formula, symmetry, method, remark, average volume per atom [Å³/atom], measured
Tl2Cd2(SO4)3, P213, vdW-DF2, -, 15.9, volume 14.69 Å³/atom (diffraction)
BaLa2In2S7, Pbam, revPBE+D3, -, 23.8, -
LiGaS2, Pna21, B3LYP, -, 20.9, volume 20.01 Å³/atom (diffraction)
Sc5Ge3, P63/mcm, r2SCAN+rVV10, -, 19.9, -
Rb2CuVS4, Fddd, r2SCAN+rVV10, -, 25.9, "volume 26.55 Å³/atom (293 K, diffraction)"
gamma-LiAlO2, -, vdW-DF-cx, -, 10.6, "volume 10.43 Å³/atom (345 K, diffraction)"
CsCuS6, P-1, BLYP, it relaxed far from the starting structure, 49.3, volume 25.24 Å³/atom (diffraction)
2H-ZnS, -, SCAN, -, 19.4, volume 19.81 Å³/atom (diffraction)
BaMgF4, Cmc21, HSE06+D3, -, 14.3, "volume 14.47 Å³/atom (150 K, diffraction)"
pyrochlore Nd2Zr2O7, -, HSEsol, -, 13.6, volume 13.86 Å³/atom (diffraction)
chalcostibite CuSbS2, -, SCAN, -, 20.9, volume 20.70 Å³/atom (diffraction)
Heusler Ni2MnIn, -, r²SCAN, -, 13.8, volume 14.01 Å³/atom (diffraction)
CeCoIn5, P4/mmm, r2SCANh, -, 23.4, volume 22.80 Å³/atom (diffraction)
Cd2SnO4, Pbam, r2SCAN+rVV10, -, 12.6, volume 12.51 Å³/atom (diffraction)
Na2ZnGe2S6, Cc, BEEF-vdW, -, 24.4, "volume 22.68 Å³/atom (293 K, diffraction)"
calcite-type GaBO3, R-3c, revTPSS, -, 8.7, "volume 8.53 Å³/atom (100 K, diffraction)"